DFT results

Within HSEsol, the (001) orthorhombic calcium titanate surface (8.0 Å film) is found to have a calculated bandgap of 3.71 eV. When bulk CaTiO3 (Pnma) is measured, the band gap is 3.24 eV (powder, diffuse reflectance).

V4MoPt5 [#123] was studied in PBEsol (remark: without LO-TO splitting), where its ω_max(Γ) equals 311 cm⁻¹.

Within PBEsol, the (11-20) BaMnPtO6 surface [#149] (7.7 Å film) is found to have a magnetic moment of 0.11 μB per atom.

mercury sulfide [#136] was studied in BLYP, where its calculated bandgap equals 0.00 eV. Experimentally, HgS (hexagonal, P3121) has a band gap of 2.0 eV (300 K).